Q: What does PBEsol give for tetragonal MoO12Re3 (P4/mmm, #123)?
A: The atomic volume is 13.2 A^3/atom.

Q: What does MACE-MPA-0 (machine-learned potential) give for orthorhombic Co11Mo2NiTa2 (Amm2, #38) (remark: without LO-TO splitting)?
A: The maximum zone-center phonon frequency (no LO-TO splitting) is 257 cm⁻¹.

Task: estimate the GFN1-xTB (tight binding) result for rock-salt AgCl (Fm-3m, #225) ((111) biaxial strain, ε = +1.6%) (remark: without LO-TO splitting).
Answer: maximum zone-center phonon frequency (no LO-TO splitting) 129 cm⁻¹
Experimentally, unstrained AgCl (Fm-3m) has a highest zone-centre phonon of 119 cm⁻¹ (25 K, far-infrared reflection).

Task: estimate the PBEsol result for ZrO2 (P42/nmc) (+1.5% uniaxial strain along [110]).
Answer: length of lattice vector a 3.605 Å, cell length c 5.168 Å, density 6.093 g/cc, mean NN distance 2.079 Å, d_min(Zr–first shell) 2.079 Å and longest Zr bond length in the first coordination shell 2.079 Å
In experiments on unstrained ZrO2 (tetragonal, P42/nmc), a = 5.11 Å (face-centred fluorite-type cell) and the density is 6.1 g/cm³ (high-temperature form).

Q: What does PBE+D3 give for alpha-OSn (P4/nmm, #129) ((001) biaxial strain, ε = -3.6%)?
A: The DOS within ~0.2 eV of E_F is 0.059 states/eV per atom, the elastic strain energy is 25.04 meV/atom and the average in-plane stress (σ_xx + σ_yy)/2 (tensile > 0) is -6.368 GPa.

Q: What does HSE06 give for trigonal CGeSiSn (P3m1, #156)?
A: The computed band-gap energy is 0.00 eV.

Q: What does PET-MAD-S 1.6 (machine-learned potential) give for Sn2Sb2Te5 (P-1) (P-1 order with 50% unlike pairs)?
A: The formation energy per atom is -0.18 eV/atom.

Q: What does PBE give for hexagonal Fe4HfTa (P63mc, #186)?
A: The computed band-gap energy is 0.00 eV.

Task: estimate the RPBE+D3 result for a sheet of Bi2Te2S.
Answer: computed minimum direct energy gap 1.271 eV

Task: estimate the r2SCAN result for tetragonal CdFe6O8 (I4/m, #87).
Answer: highest spin moment of any atom 3.820 Bohr magnetons

Q: What does PET-OMat-S (machine-learned potential) give for NaSb (P21/c) (+1.5% uniaxial strain along [100])?
A: The elastic strain energy is 0.334 meV/atom and the stress along the uniaxial loading direction (positive for tension) is 0.137 GPa.

Q: What does PET-MAD-S 1.6 (machine-learned potential) give for monoclinic Mo3N4W (C2/m, #12) ((100) biaxial strain, ε = +2.4%)?
A: The atomic volume is 10.3 A^3/atom.

Task: estimate the LDA result for Mo2SSe2Te (P3m1) (+1.5% biaxial strain in the (0001) plane).
Answer: computed minimum direct energy gap 0.583 eV

Task: estimate the PBEsol+U result for cubic Co3O4 (under 4.5 GPa pressure).
Answer: magnetic moment per atom 1.02 μ_B/atom

Task: estimate the PBE result for cubic BaLaLi4 (F-43m, #216).
Answer: computed band-gap energy 0.00 eV

Q: What does PBE give for spinel CdCr2Se4 (uniaxially strained by -2% along [111])?
A: The magnetic moment per atom is 0.86 μ_B/atom.
Measurements on unstrained CdCr2Se4 (spinel, Fd-3m) find a saturation moment per atom of 0.803 μB.